mullite-type Bi₂Fe₂Al₂O₉ / r2SCAN+U / cell volume per atom: 13.0 Å³/atom
VC₁₀O₆N₃H₈ in C2 / r2SCAN+rVV10 / cell volume per atom: 9.7 Å³/atom; vs observed: volume 10.31 Å³/atom (293 K, diffraction)
SbP in C2 / r2SCAN+rVV10 / cell volume per atom: 27.1 Å³/atom
BaBi2F11 in Ibam / DFT-r2SCAN / cell volume per atom: 18.6 Å³/atom
Ca2CuAuSb2 in Pm / DFT-r2SCAN / cell volume per atom: 24.4 Å³/atom
Y₃(BO₃)S₃ in P-1 / DFT-r2SCAN / cell volume per atom: 16.4 Å³/atom
Sc₆Ru₅Si in Cmmm / DFT-r2SCAN / cell volume per atom: 16.4 Å³/atom
Ba₂CaGaTe₅ in Cmc2₁ / r2SCAN+rVV10 / cell volume per atom: 35.4 Å³/atom